Calculated properties

osbornite (TiN), -2% biaxial strain in the (111) plane
functional: LAK
near-Fermi-level density of states (DOS, window half-width ≈ 0.2 eV): 0.411 states/eV per atom
mean Fermi velocity ⟨v_F⟩: 7.197 10⁵ m/s
strain energy per atom: 13.81 meV atom⁻¹
avg. in-plane stress (+ = tension): -12.22 GPa

tetragonal GaIr₂Hf in No. 139
functional: HSE12s
near-Fermi-level density of states (DOS, window half-width ≈ 0.2 eV): 0.174 states/eV per atom
mean Fermi velocity ⟨v_F⟩: 10.81 10⁵ m/s

Sr2PdPtCd6 in Amm2
functional: HSE06
remark: doubtful
near-Fermi-level density of states (DOS, window half-width ≈ 0.2 eV): 0.441 states/eV per atom

tetragonal ordered ZnIn₀.₅Ga₀.₅ in No. 123
functional: PBEsol
near-Fermi-level density of states (DOS, window half-width ≈ 0.2 eV): 0.351 states/eV per atom

HfNbC2 in R-3m, +3% biaxial strain in the (11-20) plane, other dimensions held
functional: LDA
remark: doubtful: the average over energy may be far from the value at the Fermi level itself, and can even change the other way
near-Fermi-level density of states (DOS, window half-width ≈ 0.2 eV): 0.335 states/eV per atom

tetragonal CoFe₂Ge in No. 123
functional: PBEsol
near-Fermi-level density of states (DOS, window half-width ≈ 0.2 eV): 0.876 states/eV per atom
mean Fermi velocity ⟨v_F⟩: 1.873 10⁵ m/s
spin polarization ratio near the Fermi energy: -59.54 %
elastic stiffness coefficient c11: 237.2 GPa
elastic stiffness coefficient c12: 239.8 GPa
elastic stiffness coefficient c13: 160.2 GPa

tetragonal TiSrSb in No. 139, -0.5% biaxial strain in the (110) plane
functional: LDA
near-Fermi-level density of states (DOS, window half-width ≈ 0.2 eV): 1.205 states/eV per atom

rhombohedral CuIrBa₂ in No. 160, +1.5% biaxial strain in the (0001) plane
functional: r2SCAN+SOC
near-Fermi-level density of states (DOS, window half-width ≈ 0.2 eV): 0.526 states/eV per atom
mean Fermi velocity ⟨v_F⟩: 2.408 10⁵ m/s
strain energy per atom: 4.466 meV atom⁻¹
avg. in-plane stress (+ = tension): 1.326 GPa

LaMnSi in P4/nmm
functional: rVV10
near-Fermi-level density of states (DOS, window half-width ≈ 0.2 eV): 0.765 states/eV per atom
spin polarization ratio near the Fermi energy: -63.58 %
max. atomic spin moment m_s: 1.895 μB
observed: ordered moment 3.27 μB (for Mn, at 1.4 K, by neutron diffraction, on a polycrystal)

orthorhombic NiPtGeSi in No. 31
functional: OFR2
near-Fermi-level density of states (DOS, window half-width ≈ 0.2 eV): 0.289 states/eV per atom

cubic ZnAg₂Sc in No. 225
functional: TM
near-Fermi-level density of states (DOS, window half-width ≈ 0.2 eV): 0.593 states/eV per atom
mean Fermi velocity ⟨v_F⟩: 5.205 10⁵ m/s

tetragonal RhLa₂Se in No. 123
functional: mBEEF
near-Fermi-level density of states (DOS, window half-width ≈ 0.2 eV): 0.720 states/eV per atom
mean Fermi velocity ⟨v_F⟩: 4.280 10⁵ m/s